Simulation summary

compound; symmetry; case; functional; remark; EA [eV]; measured
rutile HfO2; P42/mnm; (001)-oriented surface, t_film = 8.1 Å; revPBE; -; 1.65; HfO2 (phase not stated): electron affinity 2.5 eV
cubic SrF2; Fm-3m; (111) surface, 10.2 Å film; WC; -; 0.43; -
AgP2; P21/c; (001) surface, 7.1 Å film; PBEsol; -; 5.09; -
Cd4S2SeTe; Cm; (010)-oriented surface, t_film = 8.6 Å; PBEsol; -; 4.15; -
M-type LuTaO4; C2/c; (010)-oriented surface, t_film = 5.4 Å; PBE; -; 3.06; -
ordered In0.5Ga0.5Te; -; 2D sheet; r2SCAN; -; 3.79; -
AlB2N3; Cc; (010) surface, 12.1 Å film; LDA; -; 3.13; -
Al2SeS; -; sheet; HSEsol; -; 3.86; -
Ga2TeSe; R3m; sheet, 1 layer; PBE+D3(BJ); doubtful; 3.81; -
β-Si3N4; P63/m; (0001) surface, 4.4 Å film; PBEsol; -; 4.64; Si3N4 (amorphous): electron affinity 2.1 eV
magnesium tin oxide (MgSnO2); P21/m; (010)-oriented surface, t_film = 5.3 Å; PBEsol; -; 3.06; -
tantalum vanadium oxide (TaVO5); P21/m; (010)-oriented surface, t_film = 3.7 Å; vdW-DF-cx; -; 4.83; -
TaNbAsP; Pc; (010)-oriented surface, t_film = 14.3 Å; r2SCAN; -; 4.11; -
beta-InSe; -; 2D sheet, 3 layers thick; PBE+D3(BJ); -; 4.64; InSe (layered, R3m): electron affinity 4.45 eV (few layers)
zinc-blende GaP; F-43m; (110) surface, 5.8 Å film; revPBE; -; 4.74; electron affinity 3.74 eV ((110) face, photoemission ionisation energy less the band gap)
YTeF; P4/nmm; (100)-oriented surface, t_film = 8.1 Å; PBE0@PBE; -; 2.81; -